Formula; Space group; Case; Theory; Remark; Maximum zone-center phonon frequency (no LO-TO splitting) [cm^-1]; experiment
Si₂GeSn; P3m1; +2% equibiaxial strain in (0001); SevenNet-0 (machine-learned potential); without LO-TO splitting; 336; -
Ni3GeSi2; Pmm2; -; MACE-MPA-0 (machine-learned potential); without LO-TO splitting; 341; -
Hf₂CN; P4/mmm; -0.8% equibiaxial strain in (001); PBEsol; without LO-TO splitting; 574; -
YGaAl2N4; P3m1; -; PET-MAD-S 1.6 (machine-learned potential); without LO-TO splitting; 819; -
NaNO2; Imm2; -0.8% uniaxial strain along [001]; PBEsol; without LO-TO splitting; 1344; unstrained NaNO2 (Imm2): highest zone-centre phonon = 1327 cm⁻¹ (powder, Raman)
Ag₄SrCTe; R3m; -; PET-MAD-S 1.6 (machine-learned potential); without LO-TO splitting; 400; -
HfSc₂BaO₆; R32; -; MACE-MPA-0+D3(BJ) (machine-learned potential); without LO-TO splitting; 728; -
B₃InN₂As₂; P3m1; -; PET-OMAD-S (machine-learned potential); without LO-TO splitting; 924; -
HfTiO4; P-4m2; -; PBE+U; without LO-TO splitting; 669; -
FeZnO₂; P4/mmm; -; PBEsol; without LO-TO splitting; 369; -
hawleyite (cadmium sulfide); -; pressurized to 2 GPa; PBE; without LO-TO splitting; 232; CdS (F-43m): highest zone-centre phonon = 246 cm⁻¹ (film, 4.1 nm, 100 K, in situ resonant Raman)
ZnSn₂O₃; -; 2D slab; PET-OMAD-S (machine-learned potential); without LO-TO splitting; 542; -
SnRu₂Sr₃O₉; P4/mmm; -; MACE-MPA-0 (machine-learned potential); without LO-TO splitting; 735; -
lithium bromide (LiBr); P6₃/mmc; (101̄0) in-plane biaxial strain of -3%, no out-of-plane cell relaxation; PBE; "doubtful; without LO-TO splitting"; 414; LiBr (Fm-3m): highest zone-centre phonon = 170 cm⁻¹ (film, far-infrared transmission)
cubic rhenium trioxide; -; (110) in-plane biaxial strain of +1.5%, no out-of-plane cell relaxation; PET-OMat-S (machine-learned potential); without LO-TO splitting; 643; -
VTi₂TaO₈; Pmmm; -; PET-OMat-S (machine-learned potential); without LO-TO splitting; 771; -